Calculated properties

Compound, Symmetry, System, measured, Method, Result
HSnPO3, Cc, "ultrathin sheet, thickness of 2 layers", -, HSE06@PBE, calculated smallest valence-to-conduction band gap at the same k-point 4.983 eV
α-germanium selenide, Pnma, -, volume 22.57 Å³/atom (diffraction), LDA, volume per atom 21.8 Å^3/atom
Sn2GeSiO8, Cmm2, "Va_{O}^{×} (site 4 of 4), calculated in a cell of 24 atoms", -, HSE06@PBE, calculated largest energy gap near the Fermi level 2.517 eV; calculated E_LUMO − E_HOMO 2.517 eV
c-titanium disulfide, -, -, "TiS2 (C6, P-3m1): optical gap 0.7 eV (298 K, Ti1+xS2, x near 0)", HSE06, calculated energy gap 0.26 eV